DFT results

DFT (PBE) predicts that orthorhombic La4N2S3 (Pnnm) has a mean atomic volume of 24 Å3/atom.
DFT (PBEsol) predicts that Ta2NbVO10 (Pm) has a mean atomic volume of 13 Å3/atom.
PET-OMat-S (machine-learned potential) gives trigonal TiCrS2 (P-3m1) a mean atomic volume of 15 Å3/atom.
rev-vdW-DF2 gives monoclinic W3MoS4Se4 (Pm) a mean atomic volume of 19 Å3/atom.
DFT (PBE) gives ScCoSi (Fmmm) a mean atomic volume of 15 Å3/atom.
DFT (PBE) gives Cs2Al2SO3 (R-3m) a mean atomic volume of 21 Å3/atom.
PET-MAD-S 1.6 (machine-learned potential) predicts that monoclinic In6PAs5 (Pm) has a mean atomic volume of 28 Å3/atom.
PET-OMat-S (machine-learned potential) gives tetragonal CoNiIn2 (P4/mmm) a mean atomic volume of 15 Å3/atom.
In experiments on ZnTe (F-43m), the volume is 28.22 Å³/atom (diffraction). bond-order (force field) gives ZnTe (F-43m) a mean atomic volume of 27 Å3/atom.
SevenNet-0 (machine-learned potential) gives trigonal Cd3Zn3S4Se2 (P3m1) a mean atomic volume of 24 Å3/atom.
PET-OMAD-S (machine-learned potential) predicts that ScTaPb4 (F222) has a mean atomic volume of 24 Å3/atom.
DFT (PBE) predicts that tetragonal Sr2CoNiO5 (P4/mmm) has a mean atomic volume of 12 Å3/atom.
DFT (PBEsol) predicts that monoclinic Al3NP2 (Pm) has a mean atomic volume of 16 Å3/atom.
DFT (PBE) gives FeSi-type RuSi (P2_13) a mean atomic volume of 13 Å3/atom.
DFT (PBE) predicts that monoclinic Al3GaNAs3 (Cm) has a mean atomic volume of 20 Å3/atom.
PET-OMAD-S (machine-learned potential) predicts that orthorhombic HfMoSi (Pnma) has a mean atomic volume of 16 Å3/atom.
rigid-ion Morse (force field) predicts that Mg4ZnO5 (C2/m) has a mean atomic volume of 9 Å3/atom.
DFT (PBEsol) gives trigonal AuAlTe2 (P3m1) a mean atomic volume of 30 Å3/atom.
rigid-ion Morse (force field) gives Ca3MnO4 (C2/m) a mean atomic volume of 13 Å3/atom.
DFT (PBEsol) gives trigonal NaCu4S4 (P-3m1) a mean atomic volume of 16 Å3/atom.
DFT (PBE) predicts that LaY3Zr4O14 (R-3m) has a mean atomic volume of 14 Å3/atom.
DFT (PBE) gives HfZrTi2O8 (Pmmm) a mean atomic volume of 12 Å3/atom.
DFT (PBE) gives Ga3BiO7 (R3m) a mean atomic volume of 13 Å3/atom.
In experiments on NiSi (Pnma), the volume is 12.15 Å³/atom (diffraction). SevenNet-0 (machine-learned potential) predicts that orthorhombic NiSi (Pnma) has a mean atomic volume of 12 Å3/atom.
Measurements on Na2ZnSiO4 (Pc) find a volume of 12.51 Å³/atom (diffraction). DFT (r2SCAN) predicts that monoclinic Na2ZnSiO4 (Pc) has a mean atomic volume of 12 Å3/atom.
DFT (PBE) gives monoclinic Ga3PAsSb (Cm) a mean atomic volume of 25 Å3/atom.
PBE+D3(BJ) gives monoclinic SbGaSe2Te (Cm) a mean atomic volume of 26 Å3/atom.
Experimentally, Y2Si2O7 (C2/m) has a volume of 12.91 Å³/atom (100 K, diffraction). DFT (PBEsol) gives beta-Y2Si2O7 (C2/m) a mean atomic volume of 13 Å3/atom.
DFT (PBE) gives CdHgZn6Se8 (Cm) a mean atomic volume of 25 Å3/atom.
As measured, ScCu (Pm-3m) has a volume of 17.26 Å³/atom (diffraction). DFT-LDA predicts that B2 ScCu (Pm-3m) has a mean atomic volume of 16 Å3/atom.
MACE-MPA-0 (machine-learned potential) predicts that tetragonal Zr2SnGeO8 (I-42m) has a mean atomic volume of 11 Å3/atom.
GFN1-xTB (tight binding) predicts that zinc-blende Si0.5Ge0.5 (F-43m) has a mean atomic volume of 23 Å3/atom.